Formula  Symmetry  System  Method  Remark  Result  observed
rutile GeO2  -  -  DFT-PBEsol  -  lowest ω_opt(Γ) (< 0 if imaginary) 142.0 1/cm  -
quartz (SiO2)  P3_221, no. 154  -1.5% biaxial strain in the (0001) plane  DFT-PBE  -  calculated minimum direct band gap 6.022 eV  unstrained SiO2 (P42/mnm): optical gap 8.75 eV (single crystal, 290 K, optical absorption threshold)
orthorhombic Ti2NbVS8  Pmmm, no. 47  +1.5% shear strain between [010] and [100]  SCAN  -  calculated band gap 0.00 eV  -
Ge2Sn  I4/mmm  -  rev-vdW-DF2  -  ρ_calc 6.697 g/cc; ⟨d_NN⟩ 2.930 Å; lattice parameter a 3.528 Å; lattice parameter c 10.52 Å; average of the 8 shortest interatomic distances from the Sn site 3.196 Å  -
spinel Y2CdS4  Fd-3m, no. 227  +1.5% biaxial strain in the (001) plane  DFT (LDA)  -  cell volume per atom 24.2 Å³ per atom  -
orthorhombic MgF2  Imma, no. 74  started as Imma  DFT-PBE  -  ρ_calc 1.839 g/cc; ⟨d_NN⟩ 1.928 Å; lattice parameter a 3.916 Å; lattice parameter b 6.397 Å; lattice parameter c 8.983 Å; smallest separation between any magnesium atom and another atom 1.886 Å  MgF2 (P42/mnm): density 3.127 g/cm³ (298 K)
WCrO6  P4/mmm  at 3 GPa  DFT (LDA)  -  calculated band gap 0.00 eV  -
monoclinic Pd2Ni2GeSi3  Pm, no. 6  -2.4% biaxial strain in the (010) plane  DFT-PBE  doubtful  strain energy 4.596 meV/atom  -
monoclinic Mg2Zn2Se3Te  Cm, no. 8  -  DFT-PBE  -  lowest ω_opt(Γ) (< 0 if imaginary) 47.92 1/cm  -
AlBiFe2O6  R3  +1.5% uniaxial strain along [0001]  DFT-PBE  -  magnetic moment 0.00 μB per atom  -
monoclinic Y3Sc4N7  Cm, no. 8  -1% biaxial strain in the (001) plane  DFT-PBE  -  strain energy 3.557 meV/atom; average in-plane stress (tensile positive) -4.196 GPa  -
trigonal TiTaAlC  P-3m1, no. 164  P-3m1 order with 17% unlike pairs  RPBE  -  mean density of states in a window of roughly ±0.4 eV centred on E_F 0.340 states/eV per atom  -